Calculated properties

With PBEsol+D3(BJ), we obtain for GaBPSb (No. 156) (+1% biaxial strain in the (0001) plane) a hole mass (harmonic mean over directions) of 0.234 m_e. With PBE+D3(BJ), we obtain for magnesia (MgO) (+3% shear strain between [001] and [110]) a hole mass (harmonic mean over directions) of 0.884 m_e, an energy relative to the unstrained cell of 3.810 meV/atom and a shear stress of 4.352 GPa. With PBEsol, we obtain for YGaN₂ (No. 156) (remark: doubtful) a hole mass (harmonic mean over directions) of 1.686 m_e. Calculations on C (Fd-3m) (-0.8% uniaxial strain along [001]) with PBE yield a hole mass (harmonic mean over directions) of 0.338 m_e. Measurements on unstrained C (diamond, Fd-3m) find a hole mass of 0.75 m_e (300 K, density-of-states). Calculations on TiRuAl2 (F-43m) with r2SCAN+SOC yield a hole mass (harmonic mean over directions) of 0.634 m_e. Calculations on zinc-blende BeSe (F-43m) (-2.25% biaxial strain in the (001) plane) with rSCAN yield a hole mass (harmonic mean over directions) of 0.360 m_e, an energy relative to the unstrained cell of 8.627 meV/atom and a mean in-plane stress, positive in tension of -3.623 GPa. With PBEsol, we obtain for table salt (NaCl) a hole mass (harmonic mean over directions) of 1.242 m_e. With PBEsol, we obtain for fluorite cadmium(II) fluoride a hole mass (harmonic mean over directions) of 2.797 m_e. With SCAN, we obtain for delafossite silver indium oxide (+1% biaxial strain in the (0001) plane) (remark: doubtful) a hole mass (harmonic mean over directions) of 1.276 m_e. Calculations on AgScO₂ (No. 194) (on the lattice of AgGaO2) with LDA yield a hole mass (harmonic mean over directions) of 0.738 m_e. Calculations on zinc-blende boron phosphide (No. 216) with PBEsol yield a hole mass (harmonic mean over directions) of 0.277 m_e, a shear modulus (Hill average) of 163.6 GPa, a Young's modulus (Hill average) of 371.1 GPa, an elastic constant C11 of 346.0 GPa and an elastic constant C12 of 80.72 GPa. In experiments on BP (F-43m), the shear modulus is 157 GPa (polycrystal, derived from nanoindentation modulus and X-ray bulk modulus), the Young's modulus is 324 GPa, the C11 is 315 GPa (zincblende) and the C12 is 83 GPa (single crystal, picosecond interferometry at room temperature). Calculations on B₃N₂P (No. 119) with GLLB-SC (remark: doubtful) yield a hole mass (harmonic mean over directions) of 0.429 m_e. With PBEsol, we obtain for AlBP₂ (No. 115) a hole mass (harmonic mean over directions) of 0.312 m_e, a shear modulus (Hill average) of 74.93 GPa, a Young's modulus (Hill average) of 184.9 GPa, an elastic constant C11 of 224.1 GPa and an elastic constant C12 of 32.74 GPa. Calculations on Tl2Bi2TeSe3 (Cm) with PBE yield a hole mass (harmonic mean over directions) of 0.181 m_e and an energy of mixing from TlBiSe2 and TlBiTe2 in the R-3m structure of 5.842 meV/atom. With PBEsol, we obtain for antifluorite lithium selenide a hole mass (harmonic mean over directions) of 0.558 m_e, a shear modulus (Hill average) of 26.95 GPa, a Young's modulus (Hill average) of 64.47 GPa, an elastic constant C11 of 68.39 GPa and an elastic constant C12 of 18.82 GPa. Calculations on cubic rubidium selenide (+2.4% biaxial strain in the (001) plane, other dimensions held) with PBE (remark: doubtful) yield a hole mass (harmonic mean over directions) of 2.696 m_e. Calculations on c-boron nitride with TPSS yield a hole mass (harmonic mean over directions) of 0.519 m_e. With LDA, we obtain for MgZnO₂ (No. 166) a hole mass (harmonic mean over directions) of 1.056 m_e. Calculations on defect chalcopyrite cadmium thiogallate (at 1.5 GPa) with TASK yield a hole mass (harmonic mean over directions) of 0.548 m_e. As measured, CdGa2S4 (I-4) at ambient pressure has a hole mass of 0.59 m_e (single crystal, 10 K, analysis of measured exciton spectra). With r2SCAN, we obtain for CsAu (Pm-3m) (-2.4% uniaxial strain along [001]) a hole mass (harmonic mean over directions) of 0.177 m_e. Calculations on Ruddlesden-Popper Ba2SnO4 (I4/mmm) with WC (remark: doubtful) yield a hole mass (harmonic mean over directions) of 1.712 m_e. Calculations on rock-salt strontium telluride (No. 225) (at 1 GPa) with WC yield a hole mass (harmonic mean over directions) of 0.323 m_e. With WC, we obtain for 2H-copper gallium oxide (remark: doubtful) a hole mass (harmonic mean over directions) of 3.461 m_e. Calculations on InAl3Sb2As2 (P-4m2) with PBE yield a hole mass (harmonic mean over directions) of 0.152 m_e. Calculations on ZrHfO₄ (No. 88) with PBE (remark: doubtful) yield a hole mass (harmonic mean over directions) of 1.305 m_e. With PBE+D3(BJ), we obtain for GaAl₃Sb₄ (No. 115) a hole mass (harmonic mean over directions) of 0.143 m_e. Calculations on magnesium germanium nitride (MgGeN₂) (No. 156) (+3% biaxial strain in the (0001) plane, other dimensions held) with r2SCAN (remark: doubtful: the gap is so narrow that the bands may be inverted) yield a hole mass (harmonic mean over directions) of 0.312 m_e. With PBE, we obtain for thallium bismuth sulfide (TlBiS₂) (No. 166) a hole mass (harmonic mean over directions) of 0.216 m_e. With WC, we obtain for rock-salt barium telluride (No. 225) (+2% biaxial strain in the (110) plane, other dimensions held) a hole mass (harmonic mean over directions) of 0.381 m_e. With LDA, we obtain for ZrSiC₂ (No. 156) a hole mass (harmonic mean over directions) of 0.356 m_e. With LDA, we obtain for beta-cristobalite-type germanium oxide (No. 122) (remark: doubtful) a hole mass (harmonic mean over directions) of 2.583 m_e. Calculations on cubic BAs (F-43m) (+0.8% biaxial strain in the (111) plane) with optB88-vdW yield a hole mass (harmonic mean over directions) of 0.238 m_e, an energy relative to the unstrained cell of 1.868 meV/atom and a mean in-plane stress, positive in tension of 2.631 GPa.